Relaxed structures from a DFT study of interstitial Cr in MgO (Fm-3m)

They can include metastable forms and reference structures, such as a clean host or a free molecule. Learned potentials proposed many of the starting structures, and made any amorphous part.

A periodic cell (CrMg39O39, charge +4, net moment 2 μB), relaxed in DD-RSH-CAM with forces of up to 0.16 eV/Å left:
79
Lattice="-6.306 4.204 6.306 -6.306 -6.306 4.204 6.306 4.204 6.306" pbc="T T T"
O -0.215 0.043 2.139
O -2.152 -1.918 2.154
Cr -2.281 0.192 2.303
O -2.164 0.077 4.073
Mg 2.002 2.128 4.139
Mg -4.154 -4.108 4.225
O -4.202 -2.051 4.214
O -4.212 2.124 4.213
O -0.052 2.113 4.193
Mg -2.12 -2.121 4.265
Mg -4.312 0.03 4.303
Mg 0.027 0.034 4.261
Mg -2.127 2.209 4.306
O -6.237 2.04 6.25
O -4.245 -4.2 6.298
Mg -6.293 -4.132 6.313
O -6.342 -2.09 6.327
Mg -4.224 -2.076 6.315
O -2.128 -2.064 6.301
Mg -6.317 -0.014 6.326
O -4.201 0.009 6.334
O -0.059 0.022 6.301
Mg -4.19 2.11 6.319
O -2.124 2.106 6.326
Mg -0.041 2.136 6.315
O 2.001 2.113 6.317
O -0.011 4.214 6.349
Mg -2.129 0.023 6.393
O 4.154 4.237 6.486
Mg -7.279 3.047 7.263
O -8.418 -2.085 8.412
Mg -6.324 -2.091 8.426
O -4.203 -2.104 8.431
Mg -2.121 -2.097 8.35
Mg -4.166 -0.054 8.423
Mg -8.429 -0.039 8.438
O -6.323 -0.021 8.45
O -2.109 -0.007 8.443
Mg -0.029 0.096 8.36
Mg -2.113 2.117 8.423
O -0.014 2.146 8.422
Mg 2.038 2.091 8.439
Mg -4.149 4.226 8.422
O -2.124 4.216 8.419
Mg -0.092 4.209 8.433
O -4.181 2.12 8.454
O 2.222 4.26 8.46
Mg -6.032 1.831 8.754
Mg 0.266 -1.761 10.244
O -10.49 -2.06 10.528
Mg -8.418 -2.074 10.538
Mg -4.267 -2.08 10.487
O -8.411 0.036 10.512
O -4.22 0.01 10.541
Mg -2.129 0.052 10.48
O -0.017 0.084 10.52
Mg -0.016 2.132 10.527
O -4.231 4.224 10.515
Mg -2.112 4.164 10.466
O -0.029 4.214 10.514
O -2.147 6.326 10.485
Mg -0.012 6.311 10.501
Mg -6.332 -0.058 10.602
O -6.319 2.125 10.594
Mg -4.149 2.119 10.597
O -2.113 2.1 10.557
Mg -2.469 6.05 12.334
Mg -8.435 0.016 12.624
O -6.332 -0.004 12.643
Mg -4.304 0.085 12.639
Mg -6.348 2.121 12.633
O -4.205 2.115 12.636
Mg -2.105 2.182 12.632
Mg -4.306 4.164 12.64
O -2.145 4.205 12.636
O -2.167 -0.12 12.673
O -6.328 2.141 14.694
Mg -4.165 2.113 14.68
O -4.218 4.233 14.731

A periodic cell (CrMg39O39, charge -2, net moment 4 μB), relaxed in DD-RSH-CAM:
79
Lattice="-6.306 4.204 6.306 -6.306 -6.306 4.204 6.306 4.204 6.306" pbc="T T T"
Mg -1.795 -0.13 1.86
O -2.086 -2.116 2.094
O 0.138 -0.064 2.076
Mg -4.175 -4.218 4.147
Mg -2.126 -2.054 4.186
Mg 0.013 0.02 4.202
O 0.096 2.121 4.248
Mg 2.128 2.102 4.227
O -4.222 -2.116 4.25
O -2.022 -0.017 4.285
Mg -4.458 -0.127 4.468
Mg -1.82 2.324 4.473
O -4.506 1.96 4.566
Mg -6.159 -4.227 6.27
O -4.167 -4.203 6.307
O -6.275 -2.115 6.326
Mg -4.196 -2.129 6.348
O -2.133 -2.079 6.32
Mg -2.116 0.031 6.323
O -0.034 0.065 6.321
O 2.118 2.079 6.299
O -4.164 4.199 6.313
O -0.001 4.212 6.322
Mg 2.104 4.211 6.349
O -4.232 -0.058 6.415
Mg -6.401 -0.028 6.362
O -6.39 2.09 6.39
Mg -4.233 2.088 6.413
O -2.067 2.126 6.392
Mg 0.07 2.114 6.39
O 1.975 4.029 8.341
Mg -6.239 -2.064 8.423
O -4.187 -2.112 8.433
Mg -2.101 -2.108 8.401
Mg -8.436 -0.021 8.388
O -6.309 0.004 8.404
Mg -4.196 -0.012 8.417
O -2.095 -0.01 8.406
Mg 0.049 -0.017 8.393
Mg -6.287 2.061 8.416
O -4.179 2.102 8.407
Mg -2.072 2.093 8.423
O -0.014 2.072 8.433
Mg 2.116 2.088 8.432
Mg -4.159 4.214 8.39
O -2.097 4.208 8.422
Mg -0.004 4.204 8.422
O -8.265 -2.011 8.549
Cr 3.051 5.435 9.331
O -2.075 -2.154 10.42
Mg -6.408 0.002 10.432
O -4.269 0.041 10.404
Mg -2.071 -0.035 10.443
O 0.116 -0.026 10.408
Mg -4.214 2.207 10.414
O -8.436 0.035 10.515
Mg -0.036 2.038 10.518
O -6.343 2.108 10.468
O -2.123 2.076 10.49
O -4.195 4.247 10.458
Mg -2.123 4.166 10.534
O -2.113 6.29 10.504
Mg -0.077 6.288 10.534
Mg -8.403 -2.054 10.572
O -0.105 4.137 10.553
O -1.688 -0.152 12.311
Mg -4.582 0.444 12.26
O -4.436 2.328 12.406
Mg -8.43 0.019 12.612
O -6.436 0.046 12.561
Mg -2.114 1.86 12.636
Mg -6.423 2.227 12.595
Mg -4.202 4.228 12.61
O -2.13 4.184 12.615
Mg -2.119 6.266 12.596
Mg -4.152 1.894 14.646
O -6.317 2.094 14.676
O -4.179 4.208 14.688
Mg -6.216 2.092 16.733

A periodic cell (CrMg39O39, charge +4, atomic moments summing to 1.8 μB), relaxed in r2SCAN:
79
Lattice="-6.306 4.204 6.306 -6.306 -6.306 4.204 6.306 4.204 6.306" pbc="T T T"
O -0.155 0.05 2.145
O -2.165 -1.948 2.156
Cr -2.289 0.204 2.32
O -2.157 0.06 4.106
Mg 2.01 2.127 4.142
Mg -4.158 -4.114 4.222
O -4.201 -2.043 4.214
O -4.208 2.117 4.209
O -0.061 2.106 4.193
Mg -2.119 -2.131 4.265
Mg -4.316 0.03 4.304
Mg 0.035 0.027 4.26
Mg -2.13 2.208 4.309
O -4.238 -4.196 6.295
Mg -6.286 -4.136 6.311
O -6.339 -2.09 6.327
Mg -4.223 -2.079 6.318
O -2.127 -2.067 6.301
Mg -6.322 -0.012 6.329
O -4.206 0.011 6.335
O -0.056 0.021 6.302
O -6.247 2.053 6.261
Mg -4.19 2.112 6.326
O -2.122 2.101 6.325
Mg -0.045 2.131 6.319
O 2 2.117 6.32
O -0.015 4.211 6.343
Mg -2.129 0.017 6.39
O 4.145 4.241 6.448
Mg -7.296 3.075 7.288
O -8.417 -2.089 8.41
Mg -6.324 -2.092 8.425
O -4.21 -2.105 8.428
Mg -2.122 -2.094 8.364
Mg -8.43 -0.03 8.432
O -6.322 -0.024 8.446
Mg -4.167 -0.048 8.423
O -2.107 -0.006 8.443
Mg -0.029 0.089 8.365
Mg -2.108 2.118 8.424
O -0.016 2.145 8.425
Mg 2.032 2.091 8.438
Mg -4.16 4.227 8.42
O -2.125 4.215 8.416
Mg -0.083 4.212 8.432
O -4.172 2.12 8.452
O 2.176 4.253 8.457
Mg -6.037 1.843 8.736
Mg 0.259 -1.776 10.254
O -10.483 -2.067 10.523
Mg -8.415 -2.077 10.538
Mg -4.272 -2.082 10.486
O -8.41 0.031 10.509
O -4.218 0.011 10.545
Mg -2.126 0.052 10.475
O -0.019 0.085 10.522
Mg -0.018 2.136 10.527
O -4.223 4.227 10.519
Mg -2.112 4.17 10.468
O -0.031 4.219 10.519
O -2.144 6.328 10.477
Mg -0.019 6.314 10.502
Mg -6.334 -0.053 10.593
O -6.321 2.125 10.593
Mg -4.153 2.124 10.59
O -2.111 2.1 10.555
Mg -2.452 6.064 12.34
Mg -8.434 0.013 12.619
O -6.334 -0.001 12.64
Mg -4.307 0.081 12.636
Mg -6.344 2.118 12.634
O -4.206 2.112 12.636
Mg -2.106 2.174 12.63
Mg -4.296 4.167 12.64
O -2.142 4.204 12.635
O -2.156 -0.092 12.659
O -6.325 2.136 14.689
Mg -4.169 2.115 14.685
O -4.222 4.228 14.731
